formula & space group & system & theory & remark & result & measured \\
\hline
orthorhombic ScPtAu7 & Imm2 & - & SevenNet-0 (machine-learned potential) & - & incompressibility 132 GPa & - \\
zinc silicate-V & - & -2.4% (100) biaxial strain & DFT (r2SCAN) & - & mean atomic volume 9.7 Å3/atom & unstrained Zn2SiO4 (Imma): volume = 9.90 Å³/atom (diffraction) \\
Mg4Co2NiZn & R-3m & - & DFT (PBEsol) & - & formation energy per atom 0.10 eV per atom & - \\
Y2AsBi & P4/mmm & - & DFT (PBEsol) & - & theoretical band gap 0.00 eV & - \\
monoclinic C6H4Br2S & P21/c & under an applied pressure of 1 GPa & r2SCAN+D3(BJ) & - & directional harmonic mean hole mass ⟨1/mh*⟩⁻¹ 2.042 m_e & - \\
Ti3MoSi4 & Pmmm & +3% biaxial strain in the (001) plane & PET-MAD-S 1.6 (machine-learned potential) & - & strain-induced change in total energy 14.32 meV atom⁻¹; average in-plane stress (tensile positive) 5.063 GPa & - \\
B2Al2NP3 & P3m1 & +0.5% uniaxial strain along [11-20] & r2SCAN+D3(BJ) & - & theoretical band gap 0.00 eV & - \\
tetragonal Al3N2As & I-4m2 & - & DFT (r2SCAN) & - & mean atomic volume 13.7 Å3/atom & - \\
tetragonal Sc2Ir4SnGe & P4/nmm & - & hybrid DFT (HSE06) & doubtful & density of states within about 0.4 eV of the Fermi energy 0.125 states/eV per atom & - \\
cubic Cs2KCoC6N6 & Fm-3m & - & DFT (r2SCAN) & - & formation energy per atom -0.27 eV per atom & - \\
HfTi3Si2C6 & P3m1 & - & DFT (PBEsol) & - & theoretical smallest direct gap 0.813 eV & - \\
orthorhombic VMo6Cr & Cmmm & - & DFT (PBEsol) & - & mean atomic volume 14.5 Å3/atom & - \\
tetragonal Fe4Rh & I4/m & - & PET-OMat-S (machine-learned potential) & - & softest optical mode frequency at q = 0 (negative if unstable) 171.3 cm-1 & - \\
monoclinic Ag2CdSnTeS2Se & Cm & +2.4% [010] uniaxial strain & DFT (r2SCAN) & - & theoretical smallest direct gap 0.232 eV & - \\
monoclinic PtCuZn4 & C2/m & - & rev-vdW-DF2 & - & density of states within about 0.2 eV of the Fermi energy 0.301 states/eV per atom & - \\
tetragonal Sr2Ir4InGe3 & P-4m2 & - & DFT (PBEsol) & - & density of states within about 0.2 eV of the Fermi energy 0.450 states/eV per atom & - \\